First-principles data

With optPBE-vdW, we obtain for Zn_{Cu} in BaLaCuS₃ (space group Pnma) (1 in 8) (remark: doubtful: it includes the strain energy of another functional's geometry) a substitution energy E_sub of 0.47 eV.
With DFT-HSE06, we obtain for the (10-10) surface of TiRhAs (space group P-62m) (5.6 Å film) a work function φ of 4.06 eV.
With DFT-r2SCAN, we obtain for Li₃Ag₈ (space group C2/m) a volume of 16.5 A^3/atom.
With DFT-r2SCAN, we obtain for Fe_{Al} (next to 1 Al and 4 Au) in Ba₂Au₂Al₆Si₃ (space group I4mm) (1 in 12) a DOS within ~0.4 eV of E_F of 0.349 states/eV per atom, a degree of spin polarisation around E_F of -5.56 %, a total magnetic moment per cell of 3.207 μB and a maximum site-projected spin moment of 3.292 μB.
Calculations on Mo_{Te}× (site 1 of 2) in ZrMo₃S₆Te₂ (space group P3m1) (36-atom cell) with MS-PBEl yield a DOS within ~0.4 eV of E_F of 0.366 states/eV per atom.
With rev-vdW-DF2, we obtain for 3R-tungsten disulfide a second-order elastic constant C44 of 16.92 GPa and a Poisson's ratio (Hill) of 0.212.
Calculations on the (110) facet of ZrPbO₄ (space group I4₁/a) (5.5 Å film) with WC (remark: doubtful: it includes the strain energy of another functional's geometry) yield an E_surf of 1.37 J m-2.
Calculations on Ga substituting for In (site 2 of 2) in Sc12ZrIn3 (space group P4/mmm) (1 in 6) with r2SCAN+D3(BJ)-ATM yield a DOS within ~0.4 eV of E_F of 1.323 states/eV per atom.
With r2SCANh, we obtain for TiSn₃S₂Se₆ (space group P3m1) a theoretical maximum gap around the Fermi energy of 0.808 eV and a theoretical energy of the lowest unoccupied state relative to the highest occupied state of 0.808 eV.
Calculations on SrMn₂C₂ (space group I4/mmm) with DFT-r2SCAN yield a DOS within ~0.2 eV of E_F of 0.350 states/eV per atom, a degree of spin polarisation around E_F of -44.63 % and a maximum site-projected spin moment of 2.173 μB.
With DFT-PBEsol, we obtain for the (110) facet of FeB-type zirconium monosilicide (8.3 Å film) a work function φ of 3.98 eV.
With DFT-HSE06, we obtain for a neutral Mo-on-Co antisite (next to 6 Co, 1 Mo, 2 Ni and 3 Ti) in Ti2MoCo6Ni3 (space group R3m) (36-atom cell, from the pure elements) (remark: doubtful: it includes the strain energy of another functional's geometry) a ΔE_f of 1.02 eV.
Calculations on the (10-10) facet of Ti₃Ir₂Ge₃ (space group P-62m) (6.1 Å film) with SOGGA yield a DOS within ~0.2 eV of E_F of 0.820 states/eV per atom.
Calculations on HfNb₂N (space group P4/nmm) with DFT-HSE06 yield a theoretical electronic band gap of 0.00 eV.
Calculations on Ge_{Cd} in stannite-type Cu₂CdSiTe₄ (1 in 4) with DFT-PBEsol yield a substitution energy E_sub of 1.37 eV.
Calculations on the (010) facet of Zr₂NiSi₂ (space group C2/m) (3.9 Å film) with EV93 yield a DOS within ~0.2 eV of E_F of 0.705 states/eV per atom.
Calculations on a sheet of Nb3TeCl7 (space group P-3m1) (2 layers) with HISS yield an electron affinity (EA) of 4.03 eV.
With DFT (LDA), we obtain for a neutral Cr interstitial in K2NaCrH6 (space group Fm-3m) (30-atom cell) (remark: doubtful: the moment doesn't fit the electron count, so bands are partly filled on this k-mesh) a total magnetic moment per cell of 12.8 μB and a maximum site-projected spin moment of 3.576 μB.
Calculations on orthorhombic perovskite potassium manganese fluoride (space group Pnma) with DFT-HSE06 (remark: not the ground state) yield a length of lattice vector a of 5.940 Å, a unit-cell parameter b of 8.415 Å and a c of 5.951 Å. Experiment gives KMnF3 (Pnma) a = 5.888 Å (10 K, neutron powder diffraction, on the paper's own axes).
Calculations on the (100) surface of LaGaAl3 (space group I4mm) (4.3 Å film) with DFT (LDA) yield a theoretical electronic band gap of 0.00 eV.
Calculations on Al₄N₃P (space group P3m1) with PET-MAD-S 1.6 (machine-learned potential) yield a minimum optical phonon frequency ω_min at the Γ point (imaginary modes negative) of 117.3 cm^-1.
Calculations on La2PtN2 (space group I4/mmm) with MACE-MPA-0 (machine-learned potential) yield a formation enthalpy of -1.25 eV per atom.
Calculations on Hf₂TiN (space group Immm) with DFT-PBEsol (remark: without LO-TO splitting) yield a highest optical phonon frequency at Γ of 644 cm^-1.
With HSE06+D3(BJ), we obtain for Ge substituting for Te in 1T-HfTe2 (space group P-3m1) (1 in 18) (remark: doubtful: it includes the strain energy of another functional's geometry) a substitution energy E_sub of 2.75 eV.